{"formula": "HfO₂", "sg": "P4₂/nmc", "case": "-1.2% biaxial strain in the (100) plane", "xc": "r2SCAN", "mean electronic relative permittivity": 4.753, "long-wavelength refractive index (mean over directions)": 2.180, "lab value": "unstrained HfO2 (phase not stated): electronic permittivity 4 (refractive index squared), refractive index 1.95 (infrared)"}
{"formula": "Ca₂S₃O₃", "sg": "C2", "xc": "r2SCAN", "mean electron mass [electron masses]": 0.65}
{"formula": "RuO2", "sg": "P42/mnm", "case": "+0.5% uniaxial strain along [100]", "xc": "PBEsol", "calculated band gap [eV]": 0.00, "lab value": "unstrained RuO2 (P42/mnm): band gap 0 eV (a metal, no gap)"}
{"formula": "NbW₂", "sg": "Cmmm", "case": "on the lattice of W2Re", "xc": "PET-OMat-S (machine-learned potential)", "lowest optical phonon at the zone centre (negative if imaginary) [cm⁻¹]": 130.3}